formula, space group, case, theory, remark, result, lab value
BaOsN3, Pmc21, on the lattice of BaFeN3, DFT-HSE06, -, density of states N(E) averaged over approximately E_F ± 0.2 eV 0.153 states/eV per atom, -
Mo₂Cu₃Ni₃, "P6̄m2, hexagonal", "[0001], [112̄0] shear strain component = +2.4%", EAM (force field), "doubtful: the cells may differ in a second way, such as a distortion that only some of them made, so their differences needn't come from the stated change", energy difference ΔE with respect to the unstrained lattice -5.735 meV per atom; shear component of the stress tensor -0.486 GPa, -
C₆H₁₂N₂O₄, "P1̄, triclinic", at 2 GPa, r²SCAN+D3(BJ), -, cell volume per atom 7.3 A^3/atom, "C6H12N2O4 (P-1) at ambient pressure: volume = 8.17 Å³/atom (120 K, diffraction)"
Rb₃CrSe₄, "I4̄3m, cubic", -, DFT (LDA), -, calculated bandgap energy 0.00 eV, -
C₅H₁₀N₁₀S₂, "P1̄, triclinic", -, rVV10, without LO-TO splitting, ω_max(Γ) 3063 cm-1, -
Ta₂FeCo₂, "Immm, orthorhombic", -, WC, -, density of states N(E) averaged over approximately E_F ± 0.2 eV 0.940 states/eV per atom; spin polarization near E_F -1.15 %; largest local spin magnetic moment μ_spin 1.848 Bohr magnetons, -
Si₂CGe, "Cmm2, orthorhombic", -, DFT-r2SCAN, -, lattice parameter along the a axis 6.996 Å; b-axis length 14.05 Å; c 4.899 Å; mass per unit volume 3.886 g/cc; average nearest-neighbor distance 2.059 Å; shortest center-to-vertex distance in the C coordination polyhedron 1.931 Å, -
Y₅Lu₃Sb₈, "R3̄m, rhombohedral", -, vdW-DF-C09, doubtful: it includes the strain energy of another functional's geometry, enthalpy of formation -1.16 eV per atom, -
AgCu₅P, "P4/mmm, tetragonal", -, DFT-PBEsol, -, density of states N(E) averaged over approximately E_F ± 0.2 eV 0.338 states/eV per atom, -
Ca3Ag2Sn, P4/mmm, -, PET-OMat-S (machine-learned potential), -, cell volume per atom 26.5 A^3/atom, -
Na₃SbF₆, "R3, rhombohedral", -, SevenNet-l3i5 (machine-learned potential), -, elastic stiffness constant C44 15.07 GPa; ν (Hill average) 0.306; longitudinal wave velocity of the polycrystalline aggregate 3.902 km/s; aggregate shear-wave velocity V_S 2.061 km/s; Debye temperature from elastic constants 275.9 K, -
C₂H₈CoN₂O₄Te₂, "P2₁/c, monoclinic", at 8 GPa, DFT-HSE06, -, largest local spin magnetic moment μ_spin 2.633 Bohr magnetons, -
ε-Bi2O3, Pccn, -1.2% biaxial strain in the (001) plane, OFR2, -, calculated bandgap energy 2.32 eV, Bi2O3 (phase not stated): band gap = 2.8 eV (n-type electrode)
AgAuNiIn, P3m1, -, PET-OMat-S (machine-learned potential), -, wavenumber of the lowest-lying optical phonon at the Brillouin zone centre (negative if imaginary) 49.57 cm-1, -
V₂SnO₆, "C2/c, monoclinic", -, DFT-HSE06, -, calculated bandgap energy 0.87 eV, -
Pt₂CuGa, "P4/mmm, tetragonal", -, DFT-r2SCAN, -, density of states N(E) averaged over approximately E_F ± 0.2 eV 0.195 states/eV per atom, -